DFT results

DFT-PBEsol gives La2NiMnS6 (space group Fm-3m) a unit cell dimension a of 9.031 Å, a density of 5.264 g/cm3, a mean nearest-neighbour distance of 2.433 Å, a shortest Ni–neighbor distance in the first coordination shell of 2.239 Å and a longest Ni bond length in the first coordination shell of 2.239 Å. PET-OMat-S (machine-learned potential) gives PtNiGeSi (space group Pmn21) (+1.2% equibiaxial strain in (001)) an elastic strain energy of 2.597 meV atom⁻¹ and an average in-plane stress (tensile positive) of 2.307 GPa. r2SCAN+SOC predicts that Zr3Mo3Bi2 (space group R32) (-3% equibiaxial strain in (0001), other strain components zero) has a theoretical bandgap energy of 0.00 eV. DFT-PBEsol predicts that EuHfO2S (space group P4/mmm) has a density of 7.823 g/cm3, a mean nearest-neighbour distance of 2.303 Å, a unit cell dimension a of 4.076 Å, a c-axis length of 5.041 Å and a mean distance between the hafnium site and the 4 closest atoms of 2.038 Å. DFT-PBE predicts that TiSi2O6 (space group C2) (+1.5% equibiaxial strain in (001)) has a lowest zone-centre optic mode frequency (negative when imaginary) of 69.61 cm-1. DFT-PBEsol gives 4H-Ag (space group P63/mmc) a density of 10.75 g/cm3, a mean nearest-neighbour distance of 2.863 Å, a unit cell dimension a of 2.872 Å, a c-axis length of 9.335 Å and a mean distance between the silver site and the 12 closest atoms of 2.867 Å. As measured, it has a = 2.886, c = 10 Å (diffraction). As measured, Ag (cubic close-packed, Fm-3m) has a density of 10.5 g/cm³. DFT-PBEsol gives TaNbC2 (space group R-3m) a unit cell dimension a of 3.143 Å, a c-axis length of 15.41 Å, a density of 11.25 g/cm3, a mean nearest-neighbour distance of 2.219 Å, a shortest Nb–neighbor distance in the first coordination shell of 2.232 Å and a longest Nb bond length in the first coordination shell of 2.232 Å. revPBE predicts that SnSiO4 (space group P21/c) has a me* of 0.30 m0.